Computed values

Task: estimate the isotropic Eliashberg theory in r2SCAN result for Mg5Ga2 in Ibam.
Answer: T_c (isotropic Migdal–Eliashberg) 0.3 K

Q: What does isotropic Eliashberg theory in PBEsol give for YRuB2 in Pnma?
A: The T_c (isotropic Migdal–Eliashberg) is 17.1 K.
As measured, YRuB2 (Pnma) has a superconducting temperature of 7.8 K (roughly, by magnetic susceptibility, on a polycrystal).